Computed values

When ZnNa₄PCl₃ in P6₃/mmc is calculated with r2SCAN+rVV10, the mean atomic volume is 21.1 A^3/atom.
We ran r2SCAN+rVV10 on Na₃SbS₃ in R3c and found that its mean atomic volume is 22.7 A^3/atom.
We ran HSE06 on BeGeN₂ in I-42d and found that its mean atomic volume is 9.1 A^3/atom.
We ran r²SCAN on C15 CaPt2 in Fd-3m and found that its mean atomic volume is 18.7 A^3/atom.
When GaZnPt₂ in P4/mmm is calculated with r²SCAN, the mean atomic volume is 14.4 A^3/atom.
We ran r2SCAN+rVV10 on Cd₃Si₆P₈ in P4₃32 and found that its mean atomic volume is 21.4 A^3/atom.
When HfTl₄Se₄ in C2/m is calculated with r2SCAN+rVV10, the mean atomic volume is 28.3 A^3/atom. In the lab, HfTl4Se4 (P-1) shows a volume of 28.61 Å³/atom (296 K, diffraction).
We ran r2SCAN+rVV10 on Li₃HS in P4/mbm and found that its mean atomic volume is 10.9 A^3/atom.